formula, symmetry, case, method, remark, result, measured
Cu2InGaO4, P-3m1, -, DFT-PBE, -, Hill shear modulus 41.69 GPa; VRH Young's modulus 113.0 GPa; elastic modulus C11 171.6 GPa; elastic modulus C12 78.22 GPa; elastic modulus C13 95.01 GPa, -
scandium indium nitride (Sc5InN6), "C2/m, monoclinic", -, DFT-PBE, -, calculated Eg^dir 0.963 eV, -
cadmium zinc scandium oxide (CdZnSc4O8), "F-43m, cubic", -, DFT-PBEsol, -, B0 157 GPa, -
Sr6N2BiP, "Fm-3m, cubic", -, PET-OMAD-S (machine-learned potential), -, B0 43 GPa, -
La-Pt-Zn-Ga compound LaPtZnGa, "R3m, rhombohedral", -, PET-OMAD-S (machine-learned potential), without LO-TO splitting, maximum zone-center phonon frequency (no LO-TO splitting) 197 cm-1, -
barium titanium tin sulfide (BaTi2SnS6), "P4/mmm, tetragonal", pressurized to 1 GPa, PET-OMat-S (machine-learned potential), -, cell volume per atom 21.8 Å^3/atom, -
ordered InSe0.5S0.5, "R3m, rhombohedral", -, PBE+D3, -, lowest q = 0 optical phonon frequency ν_opt (minus sign if imaginary) 42.74 cm-1, -
scandium tantalum oxide (ScTaO4), "P21/c, monoclinic", ε_biax = -2.4% in the (001) plane, DFT-PBE, doubtful, harmonic average of the effective mass of holes over crystal directions 2.810 m_e, -
spinel MnO2, -, -, CHGNet 0.3.0 (machine-learned potential), not the ground state, cell volume per atom 11.8 Å^3/atom, MnO2 (P42/mnm): volume 9.24 Å³/atom (diffraction)
Ti-Co-Al compound TiCo2Al, "P4/mmm, tetragonal", -, DFT-PBE, -, longitudinal acoustic velocity (polycrystalline average) 6.741 km/s; transverse elastic wave velocity in the polycrystal 3.746 km/s; Debye characteristic temperature from elastic data 536.7 K, -
Mn-Fe-Pt compound MnFePt, "Fmm2, orthorhombic", uniaxial [001] strain of -1.5%, DFT-PBE, doubtful: the cell may not be fully relaxed, mean transverse strain ε_trans 0.475 %, -
barium zirconium titanium oxide (Ba2ZrTiO6), "Fm-3m, cubic", -, DFT (LDA), -, lowest q = 0 optical phonon frequency ν_opt (minus sign if imaginary) 124.0 cm-1, -
ordered InP0.5Sb0.5, "P-4m2, tetragonal", "ordered, space group P-4m2, 67% unlike pairs", PBE+D3, doubtful: it includes the strain energy of another functional's geometry, energy relative to the Pmm2 ordering 3.452 meV atom⁻¹, -
Heusler LuCu2In, Fm-3m, at 15 GPa, DFT-PBEsol, -, calculated E_gap 0.00 eV, -
TaWCN, "P4/mmm, tetragonal", -, PET-OMat-S (machine-learned potential), -, lowest q = 0 optical phonon frequency ν_opt (minus sign if imaginary) -150.8 cm-1, -
yttrium scandium indium nitride (YSc2In2N5), "P-1, triclinic", -, r2SCAN+rVV10, doubtful: it includes the strain energy of another functional's geometry, formation enthalpy -1.31 eV per atom, -
Ga-I, -, -, DFT-PBE, -, density of states N(E) averaged over approximately EF ± 0.2 eV 0.225 states/eV per atom, -
Ga2CS, P3m1, -, DFT-r2SCAN, -, cell volume per atom 16.1 Å^3/atom, -
Ir3O4, Fd-3m, -, DFT (LDA), -, density of states N(E) averaged over approximately EF ± 0.4 eV 0.783 states/eV per atom; largest single-site spin moment (m_max) 0.001 μ_B, -
ordered MoS1.5Se0.5, "P3m1, trigonal", uniaxial [11-20] strain of +3.6%, PBE+D3(BJ), -, strain energy 13.08 meV atom⁻¹; uniaxial stress σ (positive in tension) 6.390 GPa, -
La5N4Sb, C2/m, -, PET-MAD-S 1.6 (machine-learned potential), -, cell volume per atom 22.2 Å^3/atom, -
manganese tin oxide (MnSn2O5), "Cmcm, orthorhombic", -, PBE+U, -, cell volume per atom 14.1 Å^3/atom, -
ruthenium nickel silicide (RuNiSi2), "P21, monoclinic", -, DFT-PBEsol, -, cell volume per atom 12.0 Å^3/atom, -
Sn6SiO8, P63mc, -, HSE06@PBE, -, calculated Eg^dir 2.398 eV, -